DFT results

r²SCAN gives AgMgPt2O6 in Cmmm (at 600 K) a lattice heat conductivity of 7.9 W m-1 K-1, an isotopically pure κ$_{ph}$ of 8.0 W m-1 K-1, a lattice thermal conductivity of a polycrystal with 100 nm grains of 5.7 W m-1 K-1, a lattice thermal diffusivity α$_L$ of 2.4 mm²/s, a C$_V$/V of 3.31 MJ/(m³ K) and a heat-capacity-weighted relative anharmonic linewidth (% of phonon frequency) of 4.0.
r²SCAN gives KPtIO$_6$ in P312, no. 149 (temp. 600 K) a lattice heat conductivity of 3.8 W m-1 K-1, an isotopically pure κ$_{ph}$ of 3.8 W m-1 K-1, a lattice thermal conductivity of a polycrystal with 100 nm grains of 3.0 W m-1 K-1, a lattice thermal diffusivity α$_L$ of 1.6 mm²/s, a C$_V$/V of 2.44 MJ/(m³ K) and a heat-capacity-weighted relative anharmonic linewidth (% of phonon frequency) of 2.6.
r2SCAN+U predicts that MnO(SeO$_4$) in C2/c, no. 15 (temp. 600 K) has a phonon thermal conductivity along the a axis of 3.1 W m-1 K-1, a b-axis lattice thermal conductivity of 3.4 W m-1 K-1 and a LTC along the c-axis of 5.2 W m-1 K-1.
r²SCAN gives CuGa$_3$As$_2$Se$_2$ in P-4m2, no. 115 (temp. 300 K) a lattice heat conductivity of 11 W m-1 K-1, an isotopically pure κ$_{ph}$ of 11 W m-1 K-1, a lattice thermal conductivity of a polycrystal with 100 nm grains of 4.9 W m-1 K-1, a lattice thermal diffusivity α$_L$ of 6.1 mm²/s, a C$_V$/V of 1.74 MJ/(m³ K) and a heat-capacity-weighted relative anharmonic linewidth (% of phonon frequency) of 1.2.
r²SCAN predicts that monoclinic zirconium dioxide (temp. 300 K) has a phonon thermal conductivity along the a axis of 9.8 W m-1 K-1, a b-axis lattice thermal conductivity of 12 W m-1 K-1 and a LTC along the c-axis of 9.1 W m-1 K-1. As measured, it has a thermal conductivity of 7.1 W/(m K) (monoclinic, ceramic, 298 K) and a thermal conductivity of 7.1 W/(m K) (monoclinic, ceramic, 298 K, undoped).
r²SCAN predicts that MAB phase manganese aluminum boride (temp. 600 K) (remark: metallic, and in good metals electrons carry most of the heat; the lattice part leaves out scattering by electrons, so may be too high) has a lattice heat conductivity of 15 W m-1 K-1, an isotopically pure κ$_{ph}$ of 15 W m-1 K-1, a lattice thermal conductivity of a polycrystal with 100 nm grains of 11 W m-1 K-1, a lattice thermal diffusivity α$_L$ of 3.8 mm²/s, a C$_V$/V of 3.95 MJ/(m³ K) and a heat-capacity-weighted relative anharmonic linewidth (% of phonon frequency) of 1.4.
r2SCAN+rVV10 gives ordered ZnTe$_{0.8}$Se$_{0.2}$ in P3m1, no. 156 (temp. 300 K) a lattice heat conductivity of 9.8 W m-1 K-1, an isotopically pure κ$_{ph}$ of 10 W m-1 K-1, a lattice thermal conductivity of a polycrystal with 100 nm grains of 4.5 W m-1 K-1, a lattice thermal diffusivity α$_L$ of 6.6 mm²/s, a C$_V$/V of 1.48 MJ/(m³ K) and a heat-capacity-weighted relative anharmonic linewidth (% of phonon frequency) of 1.1.
r²SCAN gives ZnBeSe$_2$ in Cm, no. 8 (temp. 300 K) a lattice heat conductivity of 16 W m-1 K-1, an isotopically pure κ$_{ph}$ of 18 W m-1 K-1, a lattice thermal conductivity of a polycrystal with 100 nm grains of 7.2 W m-1 K-1, a lattice thermal diffusivity α$_L$ of 8.9 mm²/s, a C$_V$/V of 1.84 MJ/(m³ K) and a heat-capacity-weighted relative anharmonic linewidth (% of phonon frequency) of 0.65.
r2SCAN+rVV10 predicts that YH$_2$Br in P-3m1, no. 164 (temp. 300 K) has a phonon thermal conductivity along the a axis of 13 W m-1 K-1, a b-axis lattice thermal conductivity of 13 W m-1 K-1 and a LTC along the c-axis of 1.8 W m-1 K-1.
r²SCAN gives YWN$_3$ in Pm, no. 6 (temp. 300 K) a lattice heat conductivity of 18 W m-1 K-1, an isotopically pure κ$_{ph}$ of 18 W m-1 K-1, a lattice thermal conductivity of a polycrystal with 100 nm grains of 9.8 W m-1 K-1, a lattice thermal diffusivity α$_L$ of 8.9 mm²/s, a C$_V$/V of 1.99 MJ/(m³ K) and a heat-capacity-weighted relative anharmonic linewidth (% of phonon frequency) of 1.2.
r²SCAN gives ZnAlCr4S8 in F-43m (at 300 K) (remark: metallic, and in good metals electrons carry most of the heat; the lattice part leaves out scattering by electrons, so may be too high) a lattice heat conductivity of 13 W m-1 K-1, an isotopically pure κ$_{ph}$ of 13 W m-1 K-1, a lattice thermal conductivity of a polycrystal with 100 nm grains of 5.7 W m-1 K-1, a lattice thermal diffusivity α$_L$ of 6.4 mm²/s, a C$_V$/V of 2.03 MJ/(m³ K) and a heat-capacity-weighted relative anharmonic linewidth (% of phonon frequency) of 0.73.
r2SCAN+rVV10 gives BiIn$_2$Te$_4$ in P4/nnc, no. 126 (temp. 300 K) a lattice heat conductivity of 1.4 W m-1 K-1, an isotopically pure κ$_{ph}$ of 1.5 W m-1 K-1, a lattice thermal conductivity of a polycrystal with 100 nm grains of 0.94 W m-1 K-1, a lattice thermal diffusivity α$_L$ of 1.3 mm²/s, a C$_V$/V of 1.12 MJ/(m³ K) and a heat-capacity-weighted relative anharmonic linewidth (% of phonon frequency) of 1.7.
r2SCAN+rVV10 predicts that 1T-PtS2 in P-3m1 (at 300 K) has a lattice heat conductivity of 86 W m-1 K-1, an isotopically pure κ$_{ph}$ of 88 W m-1 K-1, a lattice thermal conductivity of a polycrystal with 100 nm grains of 29 W m-1 K-1, a lattice thermal diffusivity α$_L$ of 44 mm²/s, a C$_V$/V of 1.94 MJ/(m³ K) and a heat-capacity-weighted relative anharmonic linewidth (% of phonon frequency) of 0.27. Experiment gives PtS2 (P-3m1) a thermal conductivity of 85.6 W/(m K) (film, 4 nm, in the basal plane, 295 K, optothermal Raman).
r2SCAN+rVV10 gives BaPdS$_2$ in Cmcm, no. 63 (temp. 600 K) a lattice heat conductivity of 1.0 W m-1 K-1, an isotopically pure κ$_{ph}$ of 1.1 W m-1 K-1, a lattice thermal conductivity of a polycrystal with 100 nm grains of 0.91 W m-1 K-1, a lattice thermal diffusivity α$_L$ of 0.65 mm²/s, a C$_V$/V of 1.61 MJ/(m³ K) and a heat-capacity-weighted relative anharmonic linewidth (% of phonon frequency) of 5.6.
r²SCAN predicts that Ba$_3$W$_2$O$_9$ in R-3c, no. 167 (temp. 300 K) has a lattice heat conductivity of 1.5 W m-1 K-1, an isotopically pure κ$_{ph}$ of 1.5 W m-1 K-1, a lattice thermal conductivity of a polycrystal with 100 nm grains of 1.3 W m-1 K-1, a lattice thermal diffusivity α$_L$ of 0.68 mm²/s, a C$_V$/V of 2.20 MJ/(m³ K) and a heat-capacity-weighted relative anharmonic linewidth (% of phonon frequency) of 3.7.
r2SCAN+rVV10 gives silicon ditelluride in P2$_1$/c, no. 14 (temp. 300 K) a phonon thermal conductivity along the a axis of 0.65 W m-1 K-1, a b-axis lattice thermal conductivity of 1.6 W m-1 K-1 and a LTC along the c-axis of 2.0 W m-1 K-1.
r²SCAN gives BaAg$_2$SnS$_4$ in I222, no. 23 (temp. 300 K) a lattice heat conductivity of 0.68 W m-1 K-1, an isotopically pure κ$_{ph}$ of 0.68 W m-1 K-1, a lattice thermal conductivity of a polycrystal with 100 nm grains of 0.53 W m-1 K-1, a lattice thermal diffusivity α$_L$ of 0.44 mm²/s, a C$_V$/V of 1.53 MJ/(m³ K) and a heat-capacity-weighted relative anharmonic linewidth (% of phonon frequency) of 6.8.
r²SCAN gives ν-dysprosium borate (temp. 300 K) a lattice heat conductivity of 3.2 W m-1 K-1, an isotopically pure κ$_{ph}$ of 3.2 W m-1 K-1, a lattice thermal conductivity of a polycrystal with 100 nm grains of 2.5 W m-1 K-1, a lattice thermal diffusivity α$_L$ of 1.3 mm²/s, a C$_V$/V of 2.45 MJ/(m³ K) and a heat-capacity-weighted relative anharmonic linewidth (% of phonon frequency) of 2.6.
r²SCAN gives Sr$_2$InGaO$_5$ in Cmc2$_1$, no. 36 (temp. 300 K) a phonon thermal conductivity along the a axis of 7.6 W m-1 K-1, a b-axis lattice thermal conductivity of 3.6 W m-1 K-1 and a LTC along the c-axis of 3.3 W m-1 K-1.
r2SCAN+rVV10 gives La2YScSe6 in P21/c (at 600 K) a lattice heat conductivity of 0.83 W m-1 K-1, an isotopically pure κ$_{ph}$ of 0.83 W m-1 K-1, a lattice thermal conductivity of a polycrystal with 100 nm grains of 0.76 W m-1 K-1, a lattice thermal diffusivity α$_L$ of 0.54 mm²/s, a C$_V$/V of 1.53 MJ/(m³ K) and a heat-capacity-weighted relative anharmonic linewidth (% of phonon frequency) of 4.7.
r²SCAN predicts that Nd$_3$CuSiS$_7$ in P6$_3$, no. 173 (temp. 600 K) has a lattice heat conductivity of 1.4 W m-1 K-1, an isotopically pure κ$_{ph}$ of 1.4 W m-1 K-1, a lattice thermal conductivity of a polycrystal with 100 nm grains of 1.1 W m-1 K-1, a lattice thermal diffusivity α$_L$ of 0.74 mm²/s, a C$_V$/V of 1.86 MJ/(m³ K) and a heat-capacity-weighted relative anharmonic linewidth (% of phonon frequency) of 3.4.
r2SCAN+rVV10 predicts that NaH$_6$TeO$_6$F in R3, no. 146 (temp. 300 K) has a phonon thermal conductivity along the a axis of 2.2 W m-1 K-1, a b-axis lattice thermal conductivity of 2.2 W m-1 K-1 and a LTC along the c-axis of 2.8 W m-1 K-1.
r2SCAN+rVV10 predicts that MgAl$_2$Se$_4$ in I-42m, no. 121 (temp. 300 K) has a phonon thermal conductivity along the a axis of 15 W m-1 K-1, a b-axis lattice thermal conductivity of 15 W m-1 K-1 and a LTC along the c-axis of 7.1 W m-1 K-1.
r²SCAN predicts that CuV$_3$O$_8$ in P-1, no. 2 (temp. 600 K) has a lattice heat conductivity of 3.6 W m-1 K-1, an isotopically pure κ$_{ph}$ of 3.6 W m-1 K-1, a lattice thermal conductivity of a polycrystal with 100 nm grains of 3.0 W m-1 K-1, a lattice thermal diffusivity α$_L$ of 1.2 mm²/s, a C$_V$/V of 3.00 MJ/(m³ K) and a heat-capacity-weighted relative anharmonic linewidth (% of phonon frequency) of 5.3.